compound & symmetry & case & method & theoretical lowest direct band-gap energy E_dir [eV] & observed \\
\hline
Ag2CdSiS4 & Pmn21 & -2.4% biaxial strain in the (010) plane & DD-PBE0 & 2.329 & unstrained Ag2CdSiS4 (Pmn21): band gap = 2.56 eV (powder, diffuse reflectance) \\